First-principles data

Crystal	Symmetry	System	Theory	Remark	Result	expt.
CsK2Ag3C6	C2/m	-	GGA-PBEsol	doubtful: it relaxed to a cell whose proportions differ from the given one's by over 8%	calculated VBM–CBM gap 2.37 eV	-
Mo2P3	P-6m2	-	vdW-DF	-	ΔEf -0.48 eV per atom	-
BaBi	P-62m	-	M05-2X	-	calculated VBM–CBM gap 2.57 eV	-
BaTiP2O8	P-3m1	-	r2SCAN+D3(BJ)	-	calculated smallest direct gap 2.864 eV	-
Mg3Zn3S2Se4	Cm	-	r2SCAN meta-GGA	without LO-TO splitting	maximum zone-center phonon frequency (no LO-TO splitting) 349 cm-1	-
Rh3ZnGa2	P4/mmm	-	HSE06 hybrid DFT	-	ΔEf -0.89 eV per atom	-
In4AsSb3	R3m	-	HSE06 hybrid DFT	-	DOS within ~0.2 eV of EF 0.026 states/eV per atom	-
ZnGa2SiO6	P-3m1	-	HSE06+D3(BJ)	-	calculated VBM–CBM gap 2.51 eV	-
MgHgSe2	P-4m2	+1.2% biaxial strain parallel to (001)	RS-DDH	-	calculated smallest direct gap 1.364 eV	-
HfNiCuAl	Imm2	-	GGA-PBEsol	-	DOS within ~0.4 eV of EF 0.457 states/eV per atom; ω_max(Γ) of the simulation cell 291.3 cm-1	-
CsAgPo	P4/nmm	+3% biaxial strain parallel to (001)	CAM-B3LYP+SOC	-	calculated smallest direct gap 2.449 eV; strain energy Es 5.629 meV per atom; average in-plane stress (tensile positive) 0.743 GPa	-
MoGeO2	C2/m	-	r2SCAN meta-GGA	-	smallest first-neighbour distance of molybdenum 2.102 Å; first-shell Mo bond distance (max.) 2.103 Å	-
Mn2Ge	P63/mmc	-0.5% biaxial strain in the (0001) plane	SevenNet-0 (machine-learned potential)	-	strain energy Es 0.493 meV per atom; average in-plane stress (tensile positive) -1.242 GPa	-
LuYTa2O8	P2	-	r2SCAN meta-GGA	-	me* 1.85 m_e	-
YHf2B6	P6/mmm	-	PET-OMat-S (machine-learned potential)	-	ΔEf -0.85 eV per atom	-
NiSnF6	R-3	[0001] axis strained uniaxially by -1%	HSE06 hybrid DFT	-	largest on-site spin moment 1.818 μB; strain energy Es 0.248 meV per atom; uniaxial tensile stress (negative in compression) -0.564 GPa	-
elemental nitrogen	P6_3/mmc	uniaxial ε_[11-20] = +4.5%, ε⊥ = 0	BEEF-vdW	without LO-TO splitting	maximum zone-center phonon frequency (no LO-TO splitting) 2428 cm-1	unstrained N2 (Pa-3): highest zone-centre phonon = 2328 cm⁻¹ (Raman)
tellurium	P3_121	shear strain of +3% between the [0001] and [1-100] directions	optB88-vdW	-	lowest q = 0 optical phonon frequency ν_opt (minus sign if imaginary) 80.32 cm-1	-
SrYCuSe3	Cmcm	-	HSE06 hybrid DFT	-	ΔEf -1.79 eV per atom	-
Pb4Cd2SnTe7	R3m	-	HSE06 hybrid DFT	-	calculated VBM–CBM gap 0.36 eV	-
RuCo5	Cmmm	-	MACE-MPA-0 (machine-learned potential)	-	ΔEf 0.11 eV per atom	-
ScNbSn	P4/nmm	-	PBEsol+DMFT	-	largest screened d-shell local moment in the paramagnetic phase 0.115 μB; largest instantaneous d-shell magnetic moment 1.740 μB; quasiparticle mass enhancement 1.047	-
AgCuHgSiTe4	I-4	-	r2SCAN meta-GGA	-	ΔEf -0.14 eV per atom	-
Ti4WCu3	P4/mmm	cell parameters taken from Ti4WZn3	r2SCAN meta-GGA	-	average nearest-neighbor distance 2.715 Å; ⟨dNN⟩ (Cu site, 14-fold coordination) 2.905 Å	-
NbSi	Cmcm	-	r2SCAN meta-GGA	-	ΔEf -0.61 eV per atom	-
BeCdSSe	Pmm2	-	GGA-PBEsol	-	directionally averaged hole effective mass (harmonic mean) 0.339 m_e; GH 29.23 GPa; Hill Young's modulus EH 76.95 GPa; Poisson's ratio from the Hill-averaged bulk and shear moduli 0.316; isotropic aggregate VP 4.798 km/s	-
Na4BaAs2	R-3m	-	WC	-	elastic constant C13 13.29 GPa; elastic constant C33 44.14 GPa; elastic constant C44 15.28 GPa; Poisson's ratio from the Hill-averaged bulk and shear moduli 0.239; isotropic aggregate VP 3.900 km/s; transverse sound velocity vt of the polycrystalline aggregate 2.284 km/s	-
TaNb2C3	P4/nmm	-	GGA-PBEsol	-	bulk modulus B 328 GPa	-
InAuO2	P6_3/mmc	-	SCAN	doubtful: the gap is so narrow that the bands may be crossed or inverted	calculated smallest direct gap 1.405 eV	-
MoW3O12	Pm	+1.6% biaxial strain parallel to (001)	HLE17	-	calculated VBM–CBM gap 1.11 eV	-
Mg2SSe	P-4m2	+0.5% biaxial strain in the (100) plane	M05	-	calculated VBM–CBM gap 5.26 eV	-
CdMgPtSb	F-43m	-	N12	-	atomic volume 19.3 Å3/atom	-